Simulation summary

## Zn5C2Te in P-62m, No. 189
PBE+D3 results
volume per atom: 16.5 Å³ per atom

## Sn5SbAs6 in Cm, No. 8, +1% equibiaxial strain in (100)
PBE results
volume per atom: 26.5 Å³ per atom

## Mn2ScLiO4 in P4/mmm, No. 123
PBE results
remark: not the ground state
volume per atom: 10.6 Å³ per atom

## gamma′-Co3Ti
PBE results
volume per atom: 11.5 Å³ per atom
observed: volume 11.80 Å³/atom (diffraction)

## Sn2AuCu2In in I4mm, No. 107
PET-OMat-S (machine-learned potential) results
volume per atom: 20.1 Å³ per atom

## TaBiSe4 in Cmmm, No. 65
PBEsol results
volume per atom: 27.5 Å³ per atom

## Hf3N2O3 in Cmcm, No. 63, at p = 6 GPa
PBE results
volume per atom: 13.6 Å³ per atom

## PdCaBr6 in R-3, No. 148
PW91 results
volume per atom: 29.9 Å³ per atom